When the (001) surface of Ta2Cr [I4/mmm] (9.7 Å film) is calculated with HISS, the DOS within ~0.2 eV of EF is 0.337 states/eV per atom. We ran r²SCAN on GaB4As5 [Imm2, orthorhombic] (remark: doubtful) and found that its orientationally averaged effective hole mass (harmonic average) is 0.241 mₑ. When K3H2F [P-3m1, trigonal] is calculated with r²SCAN, the G_Hill is 13.25 GPa, the E_Hill is 32.50 GPa, the elastic modulus C11 is 36.93 GPa, the elastic modulus C12 is 10.06 GPa, the elastic modulus C13 is 12.55 GPa and the elastic modulus C33 is 34.25 GPa. When the (101) surface of CuGaAl [P4/nmm] (9.9 Å film) is calculated with GGA-PBEsol, the E_vac − EF is 4.26 eV. When a neutral Ca-on-Al antisite in CaAlF6 [Fm-3m] (32-atom cell) is calculated with DFT-LDA, the DOS within ~0.4 eV of EF is 1.231 states/eV per atom. We ran r²SCAN on a (10-10) slab of Cs5CuSb2 [R-3m, rhombohedral] (d_slab = 9.2 Å) and found that its E_vac − EF is 1.58 eV. When In substituting for B (next to 2 C) in B13C2 [R-3m] (1 in 26) is calculated with PBEsol+D3, the DOS within ~0.4 eV of EF is 0.124 states/eV per atom. When a neutral vacancy on the Se sublattice (site 2 of 5) in ordered Hf0.6Ti0.4Se2 [P-3m1, trigonal] (45-atom host supercell) is calculated with rVV10, the DOS within ~0.4 eV of EF is 0.358 states/eV per atom. We ran HSE06+D3(BJ) on a neutral Te vacancy in TiTe [P4/nmm] (32-atom cell) and found that its DOS within ~0.4 eV of EF is 0.529 states/eV per atom. When MoIr2Rh4Ga [P4/mmm, tetragonal] is calculated with PET-MAD-S 1.6 (machine-learned potential), the compression modulus is 252 GPa. We ran BLYP on ordered Zr1.5Ti0.5NbN3 [P1, triclinic] and found that its DOS within ~0.4 eV of EF is 0.383 states/eV per atom. We ran PET-OMat-S (machine-learned potential) on a neutral vacancy on the S sublattice in ZrSnS2Te2 [P-3m1, trigonal] (vs. pure elements, 24 atoms/cell) (remark: doubtful: it includes the strain energy of another functional's geometry) and found that its defect formation energy is 3.12 eV. We ran HSE on substitutional Sn on the Ta site in TaCu3Zn2 [P4/mmm, tetragonal] (1 out of 4) and found that its DOS within ~0.4 eV of EF is 0.287 states/eV per atom. When a neutral Ir vacancy in Ir2RhAl3 [P4/mmm] (24-atom cell, from the pure elements) is calculated with GGA-PBEsol, the defect formation energy is 1.84 eV. We ran GGA-PBEsol on a (100) slab of PtNi3 [I4/mmm, tetragonal] (d_slab = 3.6 Å) and found that its E_vac − EF is 5.34 eV. We ran r2SCAN+rVV10 on substitutional Nb on the W site (next to 3 Mo, 4 Ta and 7 W) in Ta2W4Mo [R-3m, rhombohedral] (1 out of 16) and found that its DOS within ~0.4 eV of EF is 0.424 states/eV per atom. We ran r²SCAN on a neutral vacancy on the Ga sublattice in Fe3GaSn2 [P6/mmm, hexagonal] (vs. pure elements, 36 atoms/cell) and found that its defect formation energy is 2.54 eV. When Mg4AlSn [P4/mmm] is calculated with r²SCAN, the ΔEf is -0.05 eV atom⁻¹. When substitutional Pb on the vanadium site in A15 V3Ge (1 out of 24) is calculated with HSE, the DOS within ~0.4 eV of EF is 0.521 states/eV per atom. Experimentally, Nb2SC (P63/mmc) has a = 3.279, c = 11.49 Å (293 K, powder XRD). When Nb2SC MAX phase is calculated with r²SCAN, the a-axis lattice constant is 3.324 angstrom and the cell length c is 11.54 angstrom. We ran r²SCAN on P substituting for O (next to 1 Ca, 1 O and 2 Zr) in CaZr2TeO8 [Cmmm] (12.5% P) and found that its total spin moment per cell is 1 μ_B. When Nb3Mn8Si [P3m1] is calculated with optPBE-vdW (remark: doubtful), the DOS within ~0.4 eV of EF is 1.343 states/eV per atom, the spin polarization ratio near the Fermi energy is 4.00 % and the largest on-site spin moment is 1.181 μ_B. We ran HISS on a neutral Te vacancy (site 2 of 2) in a sheet of In8Te2Se3S3 (32-atom cell) (remark: doubtful) and found that its ionisation energy is 6.00 eV. We ran HSE on a neutral Hf antisite on the Ta site in HfTaB4 [P6/mmm, hexagonal] (54-atom host supercell) and found that its DOS within ~0.4 eV of EF is 0.182 states/eV per atom.